{"compound": "AlIn3PSb3", "space_group": "R3m", "method": "LDA", "shear modulus (Hill average) [GPa]": 26.33, "Young's modulus (Hill average) [GPa]": 67.81, "elastic constant C11 [GPa]": 93.62, "elastic constant C12 [GPa]": 36.04, "elastic constant C13 [GPa]": 29.80}
{"compound": "Ge2SbAsTe5", "space_group": "P3m1", "system": "-0.5% (0001) biaxial strain", "method": "rev-vdW-DF2", "volume [Å³ per atom]": 28.7}
{"compound": "NaLaZr2O6", "space_group": "Amm2", "method": "PBEsol", "volume [Å³ per atom]": 13.9}
{"compound": "GeHfO4", "space_group": "P-421m", "method": "MACE-MPA-0 (machine-learned potential)", "lowest optical phonon at the zone centre (negative if imaginary) [cm⁻¹]": 104.6}
{"compound": "LiAuI4", "space_group": "P21/c", "system": "+1.5% (001) biaxial strain", "method": "LAK", "electron effective mass [electron masses]": 0.84}
{"compound": "AlGa3O6", "space_group": "R3", "system": "under biaxial strain of +1.6% in the (10-10) plane, other dimensions fixed", "method": "PBE+D3", "electron effective mass [electron masses]": 0.26}
{"compound": "Ge7C", "space_group": "P3m1", "system": "+4.5% shear deformation between [0001] and [1-100]", "method": "PBEsol", "remark": "doubtful", "density of states within about 0.4 eV of the Fermi level [states/eV per atom]": 0.128}
{"compound": "KYTi2O6", "space_group": "P4/mmm", "system": "at a pressure of 6 GPa", "method": "AM05", "electron effective mass [electron masses]": 0.54}
{"compound": "BaZnCd2O4", "space_group": "P4/mmm", "method": "MACE-MPA-0 (machine-learned potential)", "lowest optical phonon at the zone centre (negative if imaginary) [cm⁻¹]": -174.2}
{"compound": "GaAlSb2", "space_group": "Pmn21", "method": "r2SCAN+D4", "lowest optical phonon at the zone centre (negative if imaginary) [cm⁻¹]": 57.57}
{"compound": "zincblende CdTe", "space_group": "F-43m", "method": "HSE06", "computed band gap [eV]": 1.29, "lab value": "band gap 1.44 eV"}
{"compound": "LiRu3Si2", "space_group": "P6/mmm", "method": "SevenNet-l3i5 (machine-learned potential)", "formation energy [eV per atom]": -0.17}
{"compound": "Sc3AlN4", "space_group": "P21/m", "system": "-3.6% (001) biaxial strain", "method": "PBEsol", "volume [Å³ per atom]": 9.9}
{"compound": "Ba2TiSnO6", "space_group": "P4/mmm", "system": "+3% biaxial strain in the (110) plane, other dimensions held", "method": "PET-OMAD-S (machine-learned potential)", "energy relative to the unstrained cell [meV/atom]": 25.57, "mean in-plane stress, positive in tension [GPa]": 9.478}
{"compound": "SiGe", "space_group": "P2/c", "method": "PBEsol", "volume [Å³ per atom]": 17.2}
{"compound": "AlTlS2", "space_group": "P63/mmc", "system": "lattice fixed to that of ScTlS2", "method": "B3LYP", "computed band gap [eV]": 1.27}
{"compound": "CuAu-ordered InGaP2", "space_group": "P-4m2", "method": "PBEsol", "elastic constant C33 [GPa]": 113.3, "elastic constant C44 [GPa]": 52.24, "Vickers hardness (empirical estimate) [GPa]": 6.108, "longitudinal speed of sound in a polycrystal [km/s]": 5.330, "transverse speed of sound in a polycrystal [km/s]": 2.991, "elastic Debye temperature [K]": 350.4}
{"compound": "InGa2Al3N6", "space_group": "P3m1", "system": "uniaxial strain ε = -2% along [0001]", "method": "PBEsol", "volume [Å³ per atom]": 11.4}
{"compound": "Zn2SeTe", "system": "free-standing 2D crystal, lattice fixed to that of Sn2SeTe", "method": "HSE06", "remark": "doubtful: a control may not isolate what it is meant to, or may not be quite as described", "electron affinity [eV]": 3.63}
{"compound": "Mo3ReS8", "space_group": "P-6m2", "system": "uniaxial strain ε = +1% along [11-20]", "method": "GFN1-xTB (tight binding)", "computed band gap [eV]": 0.00}
{"compound": "MgInGaSnN4", "space_group": "Pm", "method": "PBE0", "computed band gap [eV]": 2.41}
{"compound": "In2AlSb3", "space_group": "I-4m2", "method": "PET-MAD-S 1.6 (machine-learned potential)", "shear modulus (Hill average) [GPa]": 22.57, "Young's modulus (Hill average) [GPa]": 58.09, "elastic constant C11 [GPa]": 80.54, "elastic constant C12 [GPa]": 20.62, "elastic constant C13 [GPa]": 35.62, "elastic constant C33 [GPa]": 64.27}
{"compound": "Ti2HF", "space_group": "P-4m2", "method": "PBE", "density of states within about 0.2 eV of the Fermi level [states/eV per atom]": 0.538, "mean Fermi velocity [10⁵ m/s]": 2.109}
{"compound": "SiSn", "space_group": "C2/m", "method": "GFN1-xTB (tight binding)", "bulk modulus [GPa]": 66}
{"compound": "SnGe", "space_group": "F222", "system": "-2.4% (100) biaxial strain", "method": "PBEsol", "longest distance from Sn to its first shell of neighbours [Å]": 3.111, "strain normal to the (100) plane [%]": 2.382}
{"compound": "MgCdSe2", "space_group": "I-42d", "method": "PBEsol+D3", "volume [Å³ per atom]": 26.9}
{"compound": "Sr3Co2O5Cl2", "space_group": "I4/mmm", "system": "+0.75% uniaxial strain along [110]", "method": "PBE+D3(BJ)", "mean transverse strain [%]": -0.229}
{"compound": "Zn3SSe2", "space_group": "P3m1", "system": "+1% [1-100] uniaxial strain, lateral dimensions fixed", "method": "PBE+D3(BJ)", "hole mass (harmonic mean over directions) [m_e]": 0.275}
{"compound": "RuCoSi4", "space_group": "P4/mmm", "method": "r2SCAN", "lowest optical phonon at the zone centre (negative if imaginary) [cm⁻¹]": 147.2}
{"compound": "zincblende InAs", "method": "PBE", "volume [Å³ per atom]": 29.6, "lab value": "volume 27.79 Å³/atom (diffraction)"}
{"compound": "β-quartz GeO2", "method": "rigid-ion Morse (force field)", "remark": "without LO-TO splitting", "highest zone-center phonon [cm⁻¹]": 1048, "lab value": "GeO2 (rutile, P42/mnm): highest zone-centre phonon 870 cm⁻¹ (single crystal, B2g, Raman)"}
{"compound": "B2 HfRu", "space_group": "Pm-3m", "method": "r2SCAN", "volume [Å³ per atom]": 16.8, "lab value": "volume 16.90 Å³/atom (diffraction)"}